Relaxed structures from a DFT study of Ba on Be's site in BeO (P63mc)

They can include metastable forms and reference structures, such as a clean host or a free molecule. Learned potentials proposed many of the starting structures, and made any amorphous part.

A periodic cell (BaBe51O52, charge -1, net moment 1 μB), relaxed in HSE06 with forces of up to 0.12 eV/Å left:
104
Lattice="6.7271 6.991 0 -2.6908 9.3213 0 4.0363 2.3303 8.741" pbc="T T T"
Ba -0.015 1.577 0.001
Be 2.741 10.899 0.012
O 1.332 3.881 1.649
O 4.022 3.868 1.649
O 0.001 6.215 1.64
O 2.702 6.23 1.647
O 4.046 8.545 1.646
O -1.347 8.567 1.638
O 1.332 8.555 1.641
O -0.018 10.862 1.642
O 4.025 13.233 1.645
O 5.366 6.232 1.653
O 2.701 10.884 1.66
O 5.397 10.891 1.653
Be 2.679 3.098 2.186
Be 4.027 5.427 2.189
Be 1.349 5.45 2.172
Be -0.001 7.769 2.18
Be 2.683 7.785 2.173
Be 1.347 10.103 2.177
Be 4.052 10.102 2.176
Be 2.692 12.434 2.179
Be 5.382 12.449 2.179
Be 4.029 14.784 2.175
O 6.703 8.556 2.288
Be -1.315 10.078 2.332
Be 6.715 10.165 2.346
Be 5.317 7.745 2.353
O 2.683 3.103 3.831
O 4.026 5.417 3.829
O 1.354 5.458 3.801
O 0.004 7.758 3.826
O 2.674 7.796 3.807
O 1.357 10.101 3.808
O 4.057 10.093 3.82
O 2.715 12.423 3.805
O 5.391 12.448 3.815
O 4.039 14.778 3.813
O 5.285 7.718 3.949
O 8.148 7.718 3.934
O 6.713 10.202 3.934
Be 2.682 6.243 4.329
Be 6.721 8.548 4.286
Be 2.704 10.857 4.328
Be 4.06 13.225 4.33
Be 1.344 3.924 4.375
Be 4.057 3.86 4.376
Be 5.365 6.184 4.408
Be 4.003 8.549 4.409
Be 1.333 8.555 4.359
Be 0.026 10.874 4.399
Be 5.363 10.914 4.405
Be 6.747 13.206 4.382
Be 5.395 15.51 4.405
O 2.66 6.31 5.927
O 2.703 10.809 5.945
O 4.112 13.219 5.944
O 4.147 3.815 5.987
O 5.406 6.202 6.003
O 4.03 8.548 6.037
O 9.421 8.537 5.994
O 1.322 8.571 6.003
O 6.729 8.55 6
O 5.35 10.891 6.032
O 8.006 10.895 5.961
O 6.764 13.208 6.018
O 5.382 15.511 6.03
Be 2.831 12.352 6.43
Be 3.916 5.502 6.549
Be 2.666 7.814 6.543
Be 5.397 7.763 6.537
Be 8.066 7.762 6.533
Be 1.328 10.126 6.523
Be 6.7 10.098 6.528
Be 9.32 10.174 6.546
Be 5.437 12.444 6.548
Be 4.025 14.741 6.531
Be 4.036 10.085 6.558
Be 8.208 12.381 6.591
Be 6.733 14.748 6.551
O 8.912 9.788 8.049
O 3.168 12.155 7.974
O 4.052 6.055 8.052
O 6.684 5.384 8.197
O 8.001 7.636 8.202
O 2.605 7.899 8.2
O 5.46 7.873 8.198
O 4.068 10.012 8.206
O 6.622 10.132 8.193
O 5.509 12.448 8.207
O 6.721 14.771 8.21
O 8.047 17.155 8.193
O 8.096 12.463 8.251
Be 5.421 6.371 8.709
Be 9.284 8.442 8.712
Be 4.053 8.527 8.722
Be 6.75 8.588 8.722
Be 2.782 10.799 8.696
Be 5.352 10.883 8.724
Be 7.947 10.853 8.701
Be 4.161 13.144 8.697
Be 9.393 13.371 8.714
Be 5.342 15.473 8.733
Be 8.03 15.605 8.735

A periodic cell (BaBe51O52, charge -2), relaxed in HSE06 with forces of up to 0.22 eV/Å left:
104
Lattice="6.7271 6.991 0 -2.6908 9.3213 0 4.0363 2.3303 8.741" pbc="T T T"
Ba 0.005 1.577 0
Be 2.733 10.906 0.001
O 4.017 3.868 1.648
O -0.001 6.219 1.634
O 2.698 6.23 1.645
O -1.351 8.571 1.63
O 1.331 8.557 1.634
O -0.026 10.86 1.636
O 4.024 13.234 1.64
O 1.334 3.885 1.65
O 5.367 6.228 1.651
O 4.042 8.542 1.656
O 2.69 10.886 1.659
O 5.397 10.895 1.662
Be 2.674 3.097 2.191
Be 4.026 5.429 2.191
Be 1.345 5.453 2.177
Be -0.004 7.774 2.176
Be 2.681 7.784 2.174
Be 1.341 10.104 2.175
Be 4.047 10.103 2.171
Be 2.69 12.433 2.172
Be 5.381 12.451 2.18
Be 4.027 14.784 2.176
O 6.7 8.555 2.262
Be -1.32 10.08 2.338
Be 6.714 10.162 2.343
Be 5.32 7.742 2.35
O 2.68 3.102 3.827
O 4.024 5.415 3.825
O 1.347 5.461 3.797
O -0.001 7.771 3.809
O 2.67 7.803 3.798
O 1.354 10.101 3.799
O 4.054 10.091 3.814
O 2.722 12.414 3.786
O 5.384 12.445 3.804
O 4.038 14.773 3.808
O 5.288 7.72 3.942
O 8.133 7.721 3.927
O 6.706 10.193 3.923
Be 2.674 6.247 4.335
Be 6.718 8.548 4.316
Be 2.7 10.851 4.324
Be 4.058 13.223 4.33
Be 4.066 3.847 4.367
Be 1.334 3.926 4.382
Be 5.359 6.183 4.429
Be 4.003 8.545 4.406
Be 1.327 8.557 4.363
Be 0.017 10.873 4.425
Be 5.362 10.914 4.4
Be 6.737 13.217 4.401
Be 5.39 15.513 4.412
O 4.211 3.756 5.939
O 2.652 6.36 5.907
O 2.715 10.788 5.938
O 7.955 10.89 5.944
O 4.101 13.215 5.938
O 5.442 6.22 5.997
O 4.036 8.549 6.03
O 1.328 8.564 6
O 6.724 8.554 6
O 5.344 10.891 6.025
O 6.677 13.263 5.979
O 5.373 15.522 6.029
O 6.733 17.788 5.985
Be 2.845 12.331 6.416
Be 5.398 7.741 6.532
Be 2.666 7.814 6.538
Be 8.083 7.774 6.524
Be 1.317 10.119 6.511
Be 6.702 10.101 6.524
Be 5.444 12.461 6.527
Be 4.019 14.748 6.52
Be 6.722 14.74 6.532
Be 2.633 3.484 6.631
Be 3.725 5.374 6.622
Be 4.043 10.078 6.55
Be 8.496 12.223 6.729
O 3.166 12.148 7.973
O 4.057 6.05 8.075
O 8.931 9.8 8.063
O 6.688 5.381 8.201
O 8.001 7.638 8.207
O 2.606 7.902 8.204
O 5.467 7.877 8.203
O 4.071 10.008 8.204
O 6.626 10.136 8.198
O 5.506 12.448 8.204
O 6.718 14.777 8.21
O 8.053 17.15 8.194
O 8.081 12.477 8.306
Be 5.426 6.372 8.699
Be 9.288 8.446 8.693
Be 4.055 8.521 8.715
Be 6.758 8.592 8.717
Be 2.781 10.791 8.687
Be 5.353 10.888 8.716
Be 7.955 10.854 8.712
Be 4.163 13.142 8.686
Be 9.396 13.372 8.727
Be 5.342 15.474 8.727
Be 8.027 15.604 8.728

A periodic cell (BaBe51O52, charge +1, net moment 1 μB), relaxed in HSE06 with forces of up to 0.14 eV/Å left:
104
Lattice="6.7271 6.991 0 -2.6908 9.3213 0 4.0363 2.3303 8.741" pbc="T T T"
Ba 0.011 1.556 0.146
O 1.323 3.867 1.64
O 4.02 3.863 1.649
O -0.003 6.214 1.637
O 2.696 6.217 1.643
O 5.369 6.24 1.641
O 1.34 8.546 1.635
O 4.06 8.537 1.633
O -1.348 8.575 1.629
O -0.021 10.852 1.639
O 2.715 10.875 1.642
O 5.409 10.873 1.635
O 4.024 13.228 1.642
Be 2.686 3.095 2.185
Be 4.019 5.414 2.18
Be 1.347 5.455 2.167
Be 0.008 7.758 2.172
Be 2.676 7.771 2.17
Be 1.371 10.091 2.166
Be 4.05 10.1 2.176
Be 2.688 12.43 2.179
Be 5.374 12.453 2.169
Be 4.032 14.771 2.172
O 6.721 8.545 2.302
Be 5.234 7.689 2.358
Be -1.206 10.011 2.361
Be 6.723 10.266 2.359
O 2.687 3.103 3.84
O 1.347 5.447 3.798
O 4.034 5.423 3.831
O 0 7.761 3.815
O 2.684 7.781 3.807
O 1.351 10.093 3.798
O 4.05 10.092 3.817
O 2.686 12.43 3.828
O 5.383 12.432 3.807
O 4.042 14.77 3.808
O 5.333 7.747 3.935
O 8.113 7.733 3.936
O 6.721 10.154 3.935
Be 2.68 6.231 4.334
Be 2.694 10.859 4.329
Be 4.048 13.214 4.329
Be 1.361 3.923 4.382
Be 4.037 3.878 4.383
Be 5.389 6.183 4.38
Be 1.337 8.546 4.354
Be 6.729 8.55 4.439
Be 3.999 8.556 4.403
Be 0.036 10.868 4.382
Be 5.349 10.905 4.402
Be 6.731 13.205 4.354
Be 5.391 15.492 4.403
O 2.691 10.829 5.948
O 4.079 13.218 5.947
O 2.662 6.249 5.952
O 5.424 6.224 5.98
O 4.031 8.541 6.025
O 1.331 8.553 5.999
O 6.736 8.555 6.039
O 5.36 10.884 6.025
O 8.047 10.908 5.981
O 6.74 13.209 5.998
O 5.381 15.511 6.026
O 6.729 17.829 5.98
O 4.037 3.883 6.089
Be 2.799 12.365 6.445
Be 4.033 5.555 6.461
Be 2.669 7.794 6.536
Be 9.32 10.042 6.475
Be 1.344 10.101 6.52
Be 4.035 10.085 6.548
Be 5.41 12.436 6.536
Be 8.084 12.443 6.52
Be 4.038 14.738 6.531
Be 6.731 14.754 6.545
Be 8.068 7.737 6.552
Be 5.388 7.778 6.552
Be 6.709 10.115 6.551
O 4.032 5.925 7.999
O 9 9.855 8.01
O 3.12 12.184 7.986
O 6.689 5.386 8.194
O 8.014 7.658 8.203
O 5.43 7.837 8.2
O 2.625 7.873 8.193
O 4.072 10.019 8.195
O 6.643 10.109 8.197
O 5.507 12.432 8.194
O 8.132 12.426 8.188
O 6.729 14.758 8.199
O 8.054 17.143 8.19
Be 5.412 6.336 8.685
Be 4.046 8.532 8.724
Be 9.301 8.452 8.688
Be 6.732 8.563 8.726
Be 2.783 10.785 8.68
Be 7.952 10.846 8.684
Be 5.363 10.871 8.722
Be 4.177 13.148 8.682
Be 6.79 13.213 8.73
Be 9.396 13.354 8.684
Be 5.356 15.476 8.734
Be 8.036 15.585 8.731

A periodic cell (BaBe51O52, charge +2, net moment 2 μB), relaxed in HSE06:
104
Lattice="6.7271 6.991 0 -2.6908 9.3213 0 4.0363 2.3303 8.741" pbc="T T T"
Be 1.494 4.019 0.033
Be 0.002 6.218 0.002
Be 5.268 11.056 0.02
Be 1.339 13.142 0.001
Ba 0.011 1.618 0.075
O -0.003 6.21 1.642
O 2.693 6.211 1.643
O 5.367 6.235 1.643
O 1.337 8.545 1.638
O 4.054 8.534 1.634
O -1.35 8.572 1.63
O -0.019 10.853 1.641
O 2.715 10.874 1.646
O 5.405 10.875 1.642
O 4.028 13.222 1.644
O 1.333 3.867 1.653
O 4.024 3.859 1.654
Be 2.701 3.087 2.205
Be 4.02 5.409 2.184
Be 1.347 5.466 2.188
Be 0.009 7.759 2.18
Be 2.668 7.77 2.173
Be 1.372 10.087 2.172
Be 4.038 10.093 2.19
Be 2.692 12.426 2.188
Be 5.373 12.464 2.191
Be 4.033 14.768 2.172
Be 5.231 7.686 2.338
O 6.716 8.547 2.257
Be -1.204 10.007 2.344
Be 6.722 10.267 2.369
O 2.69 3.103 3.85
O 1.346 5.446 3.809
O 4.037 5.425 3.844
O -0.004 7.764 3.82
O 2.687 7.779 3.81
O 1.348 10.093 3.802
O 4.049 10.093 3.82
O 2.687 12.429 3.838
O 5.383 12.431 3.817
O 4.043 14.767 3.807
O 8.102 7.74 3.919
O 5.345 7.751 3.918
O 6.723 10.151 3.933
Be 2.674 6.236 4.326
Be 2.691 10.857 4.335
Be 4.048 13.213 4.336
Be 1.36 3.921 4.391
Be 4.04 3.87 4.368
Be 5.403 6.187 4.364
Be 1.335 8.547 4.353
Be 4.002 8.561 4.395
Be 6.733 8.553 4.436
Be 0.033 10.864 4.383
Be 5.348 10.904 4.408
Be 6.729 13.209 4.361
Be 5.388 15.494 4.401
O 2.671 6.249 5.961
O 5.417 6.223 5.982
O 4.03 8.539 6.019
O 9.415 8.507 5.984
O 1.331 8.551 6
O 6.735 8.552 6.04
O 2.689 10.83 5.957
O 5.359 10.883 6.029
O 8.046 10.906 5.993
O 4.078 13.217 5.959
O 6.744 13.21 6.005
O 5.379 15.509 6.028
O 4.037 3.901 6.112
Be 4.035 5.533 6.338
Be 2.665 7.805 6.521
Be 5.39 7.787 6.524
Be 9.303 10.029 6.483
Be 1.341 10.098 6.523
Be 4.035 10.084 6.549
Be 2.814 12.352 6.457
Be 5.414 12.433 6.541
Be 8.078 12.442 6.524
Be 4.047 14.735 6.53
Be 6.731 14.753 6.547
Be 8.066 7.732 6.553
Be 6.702 10.112 6.551
O 4.054 6.021 8.044
O 9.009 9.852 8.031
O 3.107 12.181 8.011
O 6.691 5.381 8.206
O 8.006 7.654 8.209
O 5.399 7.807 8.19
O 2.639 7.861 8.191
O 4.068 10.017 8.198
O 6.637 10.09 8.199
O 5.508 12.423 8.198
O 8.145 12.419 8.199
O 6.734 14.752 8.206
O 8.053 17.135 8.193
Be 9.303 8.444 8.7
Be 6.743 8.562 8.734
Be 2.776 10.778 8.692
Be 7.944 10.83 8.701
Be 5.36 10.865 8.728
Be 4.184 13.132 8.701
Be 6.779 13.208 8.74
Be 8.028 15.591 8.738

A periodic cell (BaBe51O52, charge -4), relaxed in HSE06 with forces of up to 0.22 eV/Å left:
104
Lattice="6.7271 6.991 0 -2.6908 9.3213 0 4.0363 2.3303 8.741" pbc="T T T"
Be 1.402 4.05 0.032
Be 5.35 11.065 0.034
O 0.006 6.211 1.649
O -1.351 8.561 1.643
O 1.336 8.552 1.645
O -0.013 10.843 1.649
O 2.703 10.87 1.636
O 4.029 13.239 1.63
O 1.339 3.915 1.688
O 4.033 3.867 1.66
O 2.712 6.239 1.662
O 5.366 6.229 1.661
O 4.043 8.549 1.658
O 5.38 10.91 1.695
Be 2.666 3.087 2.167
Be 4.035 5.423 2.214
Be 1.359 5.468 2.207
Be -0.007 7.774 2.188
Be 2.69 7.789 2.192
Be 1.35 10.102 2.188
Be 4.042 10.107 2.196
Be 2.707 12.419 2.156
Be 5.378 12.462 2.195
Be 4.027 14.786 2.184
Be 5.342 7.768 2.327
O 6.721 8.593 2.271
Be -1.321 10.084 2.337
Be 6.719 10.178 2.353
O 2.748 12.399 3.735
O 2.615 3.075 3.757
O 4.027 5.391 3.849
O 1.356 5.476 3.817
O 0 7.77 3.808
O 2.682 7.802 3.813
O 1.347 10.098 3.801
O 4.059 10.092 3.821
O 5.388 12.451 3.801
O 4.022 14.777 3.807
O 5.291 7.738 3.914
O 8.119 7.711 3.921
O 6.701 10.217 3.939
Be 4.032 3.743 4.305
Be 6.728 8.559 4.321
Be 4.044 13.219 4.332
Be 1.342 3.936 4.386
Be 2.692 6.24 4.393
Be 5.359 6.205 4.423
Be 1.324 8.553 4.386
Be 4.011 8.557 4.43
Be 2.682 10.862 4.415
Be 5.352 10.923 4.421
Be 6.731 13.225 4.422
Be 0.01 10.862 4.452
Be 5.373 15.508 4.466
O 4.056 3.238 5.713
O 2.677 6.378 5.941
O 2.723 10.607 5.95
O 8.014 10.91 5.948
O 4.085 13.184 5.898
O 5.41 6.356 5.976
O 1.311 8.524 6.005
O 4.064 8.54 6.05
O 6.74 8.591 6.004
O 5.358 10.89 6.038
O 6.637 13.262 5.971
O 5.391 15.524 6.024
O 6.678 17.691 6
Be 2.711 3.369 6.542
Be 8.061 7.695 6.523
Be 2.659 7.815 6.543
Be 5.423 7.813 6.543
Be 1.326 10.101 6.492
Be 6.74 10.136 6.526
Be 5.403 12.473 6.511
Be 2.667 12.78 6.548
Be 6.672 14.736 6.511
Be 4.03 10.081 6.56
Be 6.18 5.185 6.719
Be 4.098 5.434 6.749
Be 8.747 12.166 6.738
O 8.898 9.778 8.04
O 3.204 12.091 7.996
O 4.045 6.129 8.221
O 8 7.624 8.231
O 2.594 7.919 8.214
O 5.498 7.884 8.219
O 4.09 9.978 8.229
O 6.626 10.149 8.209
O 5.518 12.447 8.207
O 6.725 14.764 8.221
O 8.04 17.149 8.209
O 6.696 5.388 8.302
O 8.145 12.449 8.279
Ba 4.044 3.861 8.704
Be 9.283 8.446 8.681
Be 4.066 8.496 8.721
Be 6.779 8.599 8.722
Be 2.789 10.771 8.672
Be 7.968 10.846 8.704
Be 5.346 10.889 8.716
Be 4.155 13.12 8.702
Be 6.8 13.214 8.701
Be 5.347 15.461 8.723
Be 8.019 15.613 8.716

A periodic cell (BaBe51O52, charge -3, net moment 1 μB), relaxed in HSE06 with forces of up to 0.40 eV/Å left:
104
Lattice="6.7271 6.991 0 -2.6908 9.3213 0 4.0363 2.3303 8.741" pbc="T T T"
Be 1.406 4.057 0.006
Be 5.338 11.08 0.035
O 0.006 6.211 1.637
O -1.349 8.555 1.631
O 1.333 8.553 1.636
O 4.037 8.552 1.65
O -0.008 10.849 1.63
O 2.702 10.877 1.636
O 4.027 13.239 1.632
O 1.353 3.91 1.667
O 4.028 3.865 1.652
O 2.711 6.237 1.652
O 5.361 6.219 1.655
O 5.379 10.911 1.684
Be 2.673 3.088 2.172
Be 4.031 5.423 2.203
Be 1.358 5.464 2.191
Be -0.005 7.772 2.176
Be 2.691 7.788 2.176
O 6.724 8.587 2.21
Be 1.349 10.102 2.17
Be 4.047 10.103 2.177
Be 2.701 12.424 2.153
Be 5.382 12.458 2.186
Be 4.021 14.785 2.17
Be 5.358 7.769 2.281
Be -1.332 10.09 2.298
Be 6.725 10.162 2.316
O 2.742 12.395 3.747
O 2.641 3.075 3.779
O 4.018 5.394 3.844
O 1.354 5.474 3.809
O -0.008 7.776 3.809
O 2.678 7.8 3.803
O 1.355 10.098 3.795
O 4.06 10.086 3.814
O 5.386 12.447 3.801
O 4.021 14.769 3.806
O 5.303 7.728 3.903
O 8.112 7.709 3.901
O 6.707 10.196 3.915
Be 4.044 3.764 4.341
Be 6.724 8.552 4.308
Be 2.701 10.847 4.346
Be 4.046 13.212 4.32
Be 1.34 3.928 4.372
Be 2.683 6.245 4.368
Be 5.344 6.189 4.404
Be 4.017 8.544 4.4
Be 1.325 8.556 4.363
Be 0.002 10.856 4.424
Be 5.368 10.913 4.4
Be 6.732 13.222 4.404
Be 5.365 15.51 4.42
O 4.118 3.377 5.803
O 2.667 6.406 5.936
O 2.752 10.715 5.948
O 8.007 10.916 5.935
O 4.074 13.182 5.913
O 5.382 6.262 5.991
O 4.054 8.546 6.03
O 1.306 8.559 5.992
O 6.733 8.57 5.994
O 5.368 10.887 6.026
O 6.645 13.278 5.963
O 5.304 15.492 6.035
O 6.688 17.696 5.972
Be 2.812 12.319 6.429
Be 8.06 7.732 6.529
Be 2.644 7.847 6.546
Be 5.414 7.786 6.535
Be 1.312 10.118 6.5
Be 6.747 10.126 6.525
Be 5.438 12.459 6.516
Be 6.687 14.739 6.521
Be 2.709 3.43 6.564
Be 4.065 10.066 6.56
Be 3.899 14.677 6.565
Be 3.944 5.61 6.697
Be 8.665 12.198 6.732
O 8.9 9.791 8.027
O 3.238 12.081 7.975
O 6.701 5.385 8.238
O 4.034 6.188 8.193
O 8.014 7.631 8.214
O 2.571 7.938 8.201
O 5.515 7.889 8.194
O 4.092 9.972 8.214
O 6.632 10.152 8.197
O 5.529 12.449 8.194
O 6.717 14.775 8.204
O 8.048 17.166 8.189
O 8.13 12.466 8.28
Ba 4.075 3.903 8.583
Be 4.066 8.485 8.709
Be 9.295 8.472 8.69
Be 6.787 8.607 8.716
Be 2.795 10.769 8.69
Be 5.355 10.884 8.711
Be 7.978 10.852 8.708
Be 4.17 13.129 8.687
Be 6.796 13.224 8.709
Be 5.348 15.472 8.733
Be 8.009 15.629 8.719

A periodic cell (BaBe51O52), relaxed in DD-RSH-CAM with forces of up to 0.31 eV/Å left:
104
Lattice="6.7271 6.991 0 -2.6908 9.3213 0 4.0363 2.3303 8.741" pbc="T T T"
Ba 0.012 1.55 0.102
O 1.324 3.87 1.646
O 4.023 3.864 1.65
O -0.001 6.21 1.641
O 2.697 6.218 1.647
O 5.368 6.237 1.648
O 1.341 8.546 1.641
O 4.057 8.536 1.64
O -1.346 8.57 1.639
O -0.016 10.854 1.647
O 2.715 10.877 1.649
O 5.407 10.874 1.642
O 4.024 13.225 1.648
Be 2.68 3.095 2.185
Be 1.346 5.445 2.173
Be 4.025 5.422 2.186
Be 0.004 7.763 2.177
Be 2.685 7.771 2.176
Be 1.36 10.092 2.173
Be 4.057 10.095 2.177
Be 2.687 12.43 2.186
Be 5.379 12.442 2.177
Be 4.031 14.778 2.172
O 6.726 8.546 2.349
Be 5.313 7.735 2.375
Be -1.284 10.057 2.376
Be 6.723 10.174 2.376
O 2.683 3.097 3.844
O 4.028 5.415 3.839
O 1.35 5.454 3.807
O 0.004 7.753 3.823
O 2.676 7.78 3.817
O 1.364 10.091 3.807
O 4.053 10.092 3.824
O 2.688 12.428 3.835
O 5.377 12.444 3.816
O 4.04 14.774 3.812
O 5.278 7.716 3.952
O 8.166 7.7 3.951
O 6.719 10.215 3.953
Be 2.678 6.23 4.336
Be 6.726 8.548 4.26
Be 2.701 10.856 4.335
Be 4.047 13.222 4.332
Be 1.349 3.928 4.39
Be 4.029 3.873 4.39
Be 5.377 6.188 4.388
Be 1.338 8.543 4.354
Be 3.999 8.545 4.41
Be 0.037 10.853 4.388
Be 5.359 10.912 4.408
Be 6.732 13.206 4.354
Be 5.4 15.498 4.408
O 5.424 6.217 5.989
O 2.663 6.254 5.955
O 4.023 8.543 6.037
O 1.33 8.551 6.004
O 6.736 8.555 6.002
O 2.692 10.829 5.956
O 5.354 10.891 6.036
O 8.051 10.914 5.99
O 4.081 13.216 5.952
O 6.741 13.209 6.004
O 5.384 15.502 6.034
O 6.736 17.83 5.987
O 4.038 3.882 6.082
Be 4.034 5.571 6.477
Be 8.053 7.743 6.529
Be 2.669 7.796 6.548
Be 5.405 7.787 6.529
Be 9.309 10.035 6.485
Be 1.342 10.1 6.527
Be 6.707 10.099 6.53
Be 2.81 12.36 6.462
Be 5.412 12.435 6.547
Be 8.085 12.444 6.528
Be 4.039 14.738 6.534
Be 4.035 10.084 6.555
Be 6.73 14.754 6.555
O 4.032 5.955 8.005
O 8.972 9.841 8.011
O 3.145 12.169 7.994
O 6.691 5.384 8.195
O 8.01 7.655 8.2
O 5.439 7.843 8.197
O 2.621 7.878 8.204
O 4.073 10.012 8.204
O 6.634 10.108 8.195
O 5.514 12.435 8.204
O 8.132 12.427 8.192
O 6.73 14.759 8.21
O 8.053 17.144 8.193
Be 5.405 6.346 8.69
Be 4.052 8.532 8.727
Be 9.289 8.456 8.693
Be 6.731 8.564 8.726
Be 2.794 10.789 8.693
Be 7.946 10.831 8.69
Be 5.366 10.867 8.727
Be 4.178 13.139 8.694
Be 6.793 13.211 8.738
Be 9.403 13.359 8.695
Be 5.351 15.48 8.734
Be 8.038 15.591 8.738

A periodic cell (BaBe51O52, charge -1, net moment 1 μB), relaxed in DD-RSH-CAM with forces of up to 0.17 eV/Å left:
104
Lattice="6.7271 6.991 0 -2.6908 9.3213 0 4.0363 2.3303 8.741" pbc="T T T"
Ba -0.016 1.575 0.005
Be 2.743 10.896 0.008
O 0 6.219 1.642
O 2.698 6.228 1.648
O -1.347 8.568 1.64
O 1.334 8.553 1.643
O -0.016 10.86 1.643
O 4.025 13.233 1.646
O 1.334 3.885 1.652
O 4.021 3.868 1.651
O 5.366 6.229 1.654
O 4.046 8.543 1.65
O 2.699 10.883 1.658
O 5.398 10.892 1.655
Be 2.678 3.097 2.185
Be 4.026 5.428 2.19
Be 1.346 5.452 2.176
Be -0.002 7.772 2.181
Be 2.685 7.782 2.175
Be 1.347 10.101 2.178
Be 4.051 10.102 2.172
Be 2.692 12.433 2.179
Be 5.383 12.45 2.18
Be 4.029 14.783 2.176
O 6.705 8.555 2.281
Be -1.316 10.079 2.339
Be 6.716 10.162 2.349
Be 5.323 7.745 2.356
O 2.683 3.102 3.83
O 4.026 5.418 3.829
O 1.352 5.459 3.804
O 0.005 7.761 3.827
O 2.674 7.795 3.808
O 1.356 10.099 3.809
O 4.056 10.093 3.818
O 2.716 12.421 3.804
O 5.391 12.448 3.816
O 4.039 14.777 3.816
O 5.287 7.719 3.946
O 8.147 7.718 3.933
O 6.713 10.202 3.931
Be 2.681 6.243 4.332
Be 6.721 8.549 4.288
Be 2.704 10.855 4.327
Be 4.061 13.224 4.331
Be 1.342 3.923 4.377
Be 4.06 3.858 4.376
Be 5.363 6.186 4.409
Be 4.005 8.547 4.406
Be 1.334 8.555 4.361
Be 0.024 10.873 4.401
Be 5.364 10.913 4.401
Be 6.747 13.209 4.383
Be 5.396 15.512 4.407
O 2.661 6.317 5.929
O 2.707 10.808 5.944
O 4.111 13.217 5.944
O 4.155 3.804 5.978
O 5.404 6.208 6.003
O 4.03 8.55 6.034
O 9.417 8.532 5.994
O 1.322 8.571 6.004
O 6.728 8.551 5.999
O 5.353 10.892 6.029
O 8.003 10.889 5.961
O 6.761 13.21 6.016
O 5.381 15.512 6.03
Be 2.833 12.348 6.428
Be 2.665 7.819 6.543
Be 5.399 7.767 6.537
Be 8.063 7.76 6.534
Be 1.327 10.125 6.521
Be 6.698 10.097 6.527
Be 9.313 10.168 6.547
Be 5.438 12.446 6.545
Be 4.024 14.742 6.529
Be 3.913 5.516 6.552
Be 4.039 10.084 6.553
Be 8.218 12.375 6.594
Be 6.731 14.746 6.551
O 3.163 12.157 7.973
O 4.054 6.055 8.053
O 8.915 9.789 8.05
O 6.683 5.383 8.197
O 7.998 7.632 8.205
O 2.604 7.904 8.202
O 5.461 7.878 8.201
O 4.068 10.012 8.206
O 6.619 10.133 8.196
O 5.511 12.447 8.208
O 6.72 14.771 8.212
O 8.047 17.155 8.193
O 8.096 12.463 8.253
Be 5.417 6.38 8.706
Be 9.276 8.44 8.705
Be 4.053 8.531 8.723
Be 6.748 8.587 8.721
Be 2.789 10.801 8.69
Be 7.945 10.844 8.699
Be 5.353 10.882 8.725
Be 4.165 13.138 8.689
Be 9.397 13.379 8.709
Be 5.341 15.471 8.733
Be 8.029 15.606 8.734

A periodic cell (BaBe51O52, charge -2), relaxed in DD-RSH-CAM with forces of up to 0.19 eV/Å left:
104
Lattice="6.7271 6.991 0 -2.6908 9.3213 0 4.0363 2.3303 8.741" pbc="T T T"
Ba 0.011 1.582 0.003
O 4.021 3.867 1.648
O -0.001 6.22 1.64
O -1.35 8.57 1.631
O 1.332 8.557 1.634
O -0.023 10.857 1.64
O 4.024 13.232 1.635
O 1.333 3.885 1.657
O 2.698 6.232 1.651
O 5.366 6.227 1.656
O 4.043 8.542 1.661
O 2.692 10.886 1.656
O 5.395 10.897 1.667
Be 2.676 3.097 2.19
Be 4.026 5.428 2.194
Be 1.345 5.452 2.182
Be -0.003 7.776 2.177
Be 2.681 7.785 2.177
Be 1.344 10.103 2.177
Be 4.045 10.103 2.173
Be 2.692 12.431 2.173
Be 5.38 12.453 2.183
Be 4.026 14.781 2.174
O 6.7 8.556 2.266
Be -1.322 10.08 2.344
Be 5.323 7.742 2.357
Be 6.712 10.16 2.352
O 2.677 3.1 3.826
O 4.023 5.416 3.829
O 1.344 5.463 3.8
O 0.001 7.777 3.809
O 2.674 7.797 3.8
O 1.355 10.098 3.8
O 4.054 10.089 3.816
O 2.722 12.411 3.784
O 5.383 12.444 3.804
O 4.039 14.771 3.806
O 5.288 7.721 3.942
O 8.132 7.719 3.925
O 6.706 10.195 3.925
Be 2.671 6.245 4.344
Be 6.719 8.547 4.32
Be 2.7 10.848 4.325
Be 4.057 13.222 4.329
Be 4.067 3.842 4.368
Be 1.331 3.927 4.387
Be 5.36 6.184 4.431
Be 4.005 8.543 4.407
Be 1.333 8.555 4.361
Be 0.016 10.868 4.427
Be 5.363 10.913 4.401
Be 6.733 13.222 4.401
Be 5.389 15.514 4.41
O 4.208 3.74 5.933
O 2.652 6.366 5.914
O 2.718 10.785 5.937
O 7.958 10.889 5.947
O 4.094 13.21 5.936
O 5.449 6.23 5.995
O 4.038 8.55 6.031
O 1.329 8.56 5.997
O 6.726 8.56 6
O 5.346 10.89 6.024
O 6.658 13.272 5.972
O 5.371 15.521 6.025
O 6.73 17.762 5.979
Be 2.842 12.327 6.411
Be 5.404 7.747 6.528
Be 2.664 7.819 6.534
Be 8.082 7.768 6.519
Be 1.315 10.113 6.504
Be 4.044 10.076 6.544
Be 6.704 10.104 6.522
Be 5.44 12.463 6.521
Be 4.018 14.748 6.51
Be 6.717 14.74 6.527
Be 2.635 3.496 6.635
Be 3.72 5.394 6.631
Be 8.497 12.223 6.732
O 3.168 12.148 7.969
O 4.059 6.058 8.079
O 8.93 9.798 8.06
O 6.687 5.383 8.195
O 8 7.641 8.208
O 2.607 7.902 8.206
O 5.465 7.88 8.203
O 4.075 10.006 8.202
O 6.629 10.133 8.202
O 5.505 12.446 8.203
O 6.716 14.778 8.211
O 8.054 17.152 8.192
O 8.08 12.478 8.307
Be 5.422 6.383 8.699
Be 9.282 8.447 8.685
Be 4.056 8.527 8.718
Be 6.751 8.588 8.719
Be 2.791 10.792 8.678
Be 7.955 10.845 8.713
Be 5.36 10.883 8.714
Be 4.167 13.139 8.677
Be 6.768 13.233 8.736
Be 9.401 13.377 8.728
Be 5.341 15.479 8.725
Be 8.029 15.604 8.722
